Computed values

At the rMS-RPBEl level, Mg₅O₂Te₃ (No. 119) shows a cell volume per atom of 23 Å³/atom.
According to r2SCAN, La₃ZrO (lanthanum zirconium oxide) (No. 221) has a cell volume per atom of 26 Å³/atom.
According to AM05, YAu2Sn (I4/mmm) has a cell volume per atom of 21 Å³/atom.
According to HSE06, Zr3GeSn2 (P3m1) has a cell volume per atom of 25 Å³/atom.
At the SCAN+rVV10 level, GaSSeTl (No. 186) (+1.2% biaxial strain in the (0001) plane) shows a cell volume per atom of 26 Å³/atom.
Measurements on Pd (Fm-3m) find a volume of 14.75 Å³/atom (diffraction). At the r2SCAN level, face-centered cubic Pd shows a cell volume per atom of 15 Å³/atom.
According to HISS, Ge₂PTi₃Zr₃ (No. 189) has a cell volume per atom of 17 Å³/atom.
According to r2SCAN, ZrRhAs (F-43m) has a cell volume per atom of 19 Å³/atom.
At the PBEsol level, Pb3MgSnS5 (R3m) shows a cell volume per atom of 24 Å³/atom.
At the r2SCAN level, Sn4S7Se (R3m) (at 4.5 GPa) shows a cell volume per atom of 22 Å³/atom.
At the optB88-vdW level, Sr₄Te₃ (strontium telluride) (No. 166) (at 2 GPa) shows a cell volume per atom of 38 Å³/atom.
When In2O4Sr (Pnma) is measured, the volume is 13.10 Å³/atom (diffraction). According to HSE06, CaFe2O4-type In₂O₄Sr has a cell volume per atom of 13 Å³/atom.
At the PET-OMAD-S (machine-learned potential) level, V8Pd (I4/mmm) shows a cell volume per atom of 13 Å³/atom.
In the lab, SrP (P-62m) shows a volume of 28.14 Å³/atom (diffraction). At the PET-OMat-S (machine-learned potential) level, SrP (P-6m2) shows a cell volume per atom of 29 Å³/atom.
At the HSE06 level, BiAlF₆ (bismuth aluminum fluoride) (No. 148) (at 4 GPa) shows a cell volume per atom of 13 Å³/atom.
At the PBEsol level, ZrV₂C₂ (zirconium vanadium carbide) (No. 71) shows a cell volume per atom of 12 Å³/atom.
At the HISS level, PdMn8 (I4/mmm) shows a cell volume per atom of 11 Å³/atom.
According to HSE06, intermetallic YIrAl₂ (No. 63) has a cell volume per atom of 19 Å³/atom.
At the PET-OMat-S (machine-learned potential) level, K₃Sc₃Se₅Te (No. 8) shows a cell volume per atom of 28 Å³/atom.
According to PET-MAD-S 1.6 (machine-learned potential), Ca₂Ir₃Si (calcium iridium silicide) (No. 166) has a cell volume per atom of 17 Å³/atom.
According to LDA, AsGa₂O₈Ta (No. 65) (-2.4% biaxial strain in the (010) plane) has a cell volume per atom of 10 Å³/atom.
In the lab, unstrained CSi (P63mc) shows a volume of 10.34 Å³/atom (diffraction). According to GFN1-xTB (tight binding), 2H-CSi (No. 186) (-1.5% biaxial strain in the (11-20) plane) has a cell volume per atom of 11 Å³/atom.
According to PBEsol, intermetallic Mg₂PtAg (No. 225) has a cell volume per atom of 16 Å³/atom.
According to r2SCAN, NbRhGe (niobium rhodium germanide) (No. 216) (+0.5% uniaxial strain along [110]) has a cell volume per atom of 18 Å³/atom.
Measurements on Zr3In (Pm-3m) find a volume of 22.18 Å³/atom (diffraction). At the HSE06 level, Zr3In (Pmmm) shows a cell volume per atom of 23 Å³/atom.
At the SevenNet-0 (machine-learned potential) level, MoVFeAl (P4mm) shows a cell volume per atom of 14 Å³/atom.
At the MACE-MPA-0+D3(BJ) (machine-learned potential) level, AlB₂GaP₄ (No. 38) shows a cell volume per atom of 15 Å³/atom.
At the PBEsol level, RbKAu₂C₄ (rubidium potassium gold carbide) (No. 139) shows a cell volume per atom of 25 Å³/atom.
According to r2SCAN, Ca3Ga2P4 (C2/c) has a cell volume per atom of 22 Å³/atom.
At the PBEsol level, VSnO₄ (vanadium tin oxide) (No. 109) shows a cell volume per atom of 11 Å³/atom.
Measurements on HfO4Si (I41/amd) find a volume of 10.73 Å³/atom (diffraction). According to mBEEF, zircon-type HfO₄Si has a cell volume per atom of 11 Å³/atom.
According to SG4, Ba5CaSr3Mg3 (Cmm2) has a cell volume per atom of 47 Å³/atom.